Simulation summary

formula; space group; functional; average volume per atom [A^3/atom]; expt.
TiNiGa; P-62m; HSE06 hybrid DFT; 13.6; volume = 14.08 Å³/atom (diffraction)